Computed values

Ca₂GeF₈ (C2/m) by PET-MAD-S 1.6 (machine-learned potential) -> bulk elastic modulus 75 GPa
AgHF₂ (P6₃/mmc), ε_biax = +2.4% in the (0001) plane, all other strains zero by hybrid DFT (HSE06) -> average electron effective mass 0.61 mₑ
C₂H₆ISb (Pbca) by r2SCAN+D3(BJ) -> atomic volume 14.6 Å3/atom
AlB2-type NbB2 (P6/mmm) by HSEsol -> atomic volume 9.0 Å3/atom
Rh₄CoSi₂ (rhodium cobalt silicide) (R-3m), moments aligned ↑↑↓ by HSE12s -> theoretical band-gap energy 0.00 eV
ordered SnS₀.₁Se₀.₁Te₀.₈ (C2/m) by DFT (PBEsol) -> atomic volume 29.7 Å3/atom
Ni₃Pt intermetallic (P6₃/mmc) by DFT (PBEsol) (remark: doubtful) -> magneto-crystalline anisotropy energy per atom (positive values indicate an easy axis) -0.131 meV per atom, MAE per unit volume (positive for easy-axis anisotropy) -1.804 MJ/m³
WNi₇ intermetallic (Fm-3m) by PET-OMat-S (machine-learned potential) (remark: without LO-TO splitting) -> highest phonon wavenumber at q = 0 (without LO–TO splitting) 274 cm^-1
KInBr₃ (potassium indium bromide) (R-3) by DFT (PBEsol) -> bulk elastic modulus 17 GPa
ordered HgSe₀.₁₂₅Te₀.₈₇₅ (Fmm2) by MACE-MPA-0 (machine-learned potential) (remark: without LO-TO splitting) -> highest phonon wavenumber at q = 0 (without LO–TO splitting) 138 cm^-1
Hg₃Zn₄Te₇ (mercury zinc telluride) (R3m) by vdW-DF-cx (remark: doubtful: the gap is so narrow that the bands may be crossed or inverted) -> theoretical E_g (direct) 0.100 eV
Co₂Pd₂Fe intermetallic (I4mm) by PET-OMat-S (machine-learned potential) -> G_H 58.88 GPa, Young's modulus (Voigt–Reuss–Hill average) 158.2 GPa, stiffness matrix element C11 255.8 GPa, stiffness matrix element C12 85.48 GPa, stiffness matrix element C13 157.4 GPa, stiffness matrix element C33 214.8 GPa
Bi₂CuLiO₂S₂ (P-4m2) by revTPSS -> median optical transition energy 4.397 eV
hexagonal Be₃N₂, biaxially strained by -1.5% in the (0001) plane by hybrid DFT (HSE06) -> theoretical band-gap energy 4.58 eV [expt.: Be3N2 (Ia-3): band gap = 3.8 eV (film, ellipsometry)]
PtIrGe₂Si₂ (R-3m), biaxially strained by -1.2% in the (0001) plane by DFT (r2SCAN) -> theoretical band-gap energy 0.00 eV
GeSi₅ (C222) by rSCAN -> theoretical E_g (direct) 0.803 eV
Mg₂ScBiO₆ (magnesium scandium bismuth oxide) (R3) by hybrid DFT (HSE06) -> theoretical E_g (direct) 3.822 eV, reciprocal of the direction-averaged inverse hole effective mass 2.230 mₑ
C₁₆H₆N₄O₄ (P2₁) by rVV10 -> lowest optical-branch frequency at the BZ center (negative for an imaginary mode) 26.79 cm^-1
Mo2IrPt5 (Amm2), -2% biaxial strain in the (001) plane by PBEsol+DMFT -> theoretical band-gap energy 0.00 eV
TaSb (tantalum antimonide) (P2₁3), constrained to the ScSb lattice by DFT (PBEsol) -> mean nearest-neighbor separation 2.855 Å, mean bond length between the Ta site and its 13 nearest neighbours 3.242 Å
InGa4P2As3 (Imm2) by GFN1-xTB (tight binding) -> atomic volume 23.6 Å3/atom
ordered InGaS₀.₅Te₂.₅ (Cm) by DFT (PBEsol) -> density of electronic states g(E) within roughly 0.2 eV on either side of the Fermi level 0.066 states/eV per atom
ZnCu₂Ag intermetallic (P4/mmm) by HSE12s -> atomic volume 14.2 Å3/atom
K2SnBr6 (Fm-3m), on the lattice of K2SnCl6 by DFT-LDA (remark: doubtful) -> reciprocal of the direction-averaged inverse hole effective mass 0.822 mₑ
Sr₂Cu₂Al intermetallic (R-3m), biaxially strained by -1.2% in the (0001) plane by PET-OMat-S (machine-learned potential) -> atomic volume 28.8 Å3/atom
Mg3Cu4Ga (I4/mmm) by DFT (r2SCAN) -> bulk elastic modulus 87 GPa
Mn₂Ru₅RhGa₄ intermetallic (Cm) by TASK (remark: not the ground state) -> magnetic moment per atom 0.50 Bohr magnetons per atom
Co₄Ni₃ intermetallic (I4/mmm) by DFT (r2SCAN) -> magnetic moment per atom 1.38 Bohr magnetons per atom
GeSiC (Ima2), at 4.5 GPa by r2SCAN+D3(BJ) -> density of electronic states g(E) within roughly 0.2 eV on either side of the Fermi level 0.350 states/eV per atom
VW2 (P21/m) by DFT (PBEsol) (remark: doubtful: two programs disagree under PBEsol) -> spectral reflectance at 589 nm 57.27 %, refractive index n (λ = 589 nm) 3.571, extinction coefficient at 589 nm 3.540, extinction coefficient at 193 nm 3.141
ZrNi₂Sb₂ (zirconium nickel antimonide) (I4/mmm) by WC -> theoretical band-gap energy 0.00 eV
Co₄PtNi₃ intermetallic (C2/m), biaxially strained by -0.75% in the (100) plane by DFT (PBEsol) -> density of electronic states g(E) within roughly 0.2 eV on either side of the Fermi level 1.129 states/eV per atom, spin polarization P close to the Fermi level -69.36 %, maximum site-projected spin moment 1.820 μ_B, E_strained − E_unstrained 2.428 meV per atom, ⟨σ_∥⟩ (tension positive) -4.001 GPa